Calculated properties

a Pourbaix diagram (r2SCAN, with tabulated energies of ions and oxides) predicts that KMgPO₄·6H₂O (space group Pmn2₁, orthorhombic) (pH: 7) has a driving force to decompose in water at pH 7 and 1.23 V of 0.01 eV per atom, a share of its atoms other than O and H that dissolve or leave as gas at pH 7 and 1.23 V of 100 % and a volume of the solids with oxygen that it turns into at pH 7 and 1.23 V, over its own of 0.0.
derived from VASP (r2SCAN) and from the RPA on formation and cohesion (on r2SCAN's orbitals) predicts that Li₆AgCd₂ (space group R3̄m, rhombohedral) has a disagreement between the RPA's formation energy and the functional's of 0.039 eV per atom.
revTPSS predicts that V2Ga5 (space group P4/mbm) has a formation energy of -0.32 eV/atom. Measurements on it find a formation enthalpy of -116 kJ/mol (powder, 298 K, direct synthesis calorimetry).
PBEsol+DMFT at 600 K with a fixed double counting predicts that Zr₂Mn₃Ni (space group P6₃/mmc, hexagonal) (double counting: fixed, bands: pbesol, kelvin: 600) has a magnetic ions' share of the states at the poorer edge of the gap by DMFT, taken as 0 if there is no gap or a wide band sets it of 0.00 %.
derived from the RPA on the spins' coupling (on r2SCAN+U's orbitals) gives VO (space group Pmmn) a lead of the best antiparallel order over parallel spins by the RPA of 376 meV per magnetic atom.
r2SCAN meta-GGA gives FeRh₃Al₄ (space group P4/mmm, tetragonal) a density of 7.58 g/cm³, an energy above competing phases of 13 meV/atom, a cohesive energy of 5.34 eV/atom and a states at Fermi level of 0.15 per eV per atom.
r2SCAN meta-GGA predicts that a (001)-oriented Ca₃RuO₆ surface (space group P2₁/c, monoclinic) has a surface energy of 1.01 J/m2.
DD-r2SCANH with spin-orbit coupling gives Ag3PSe4 (space group Pmn21) an excess of the least direct gap over the band gap by DD-r2SCANH of 0.16 eV.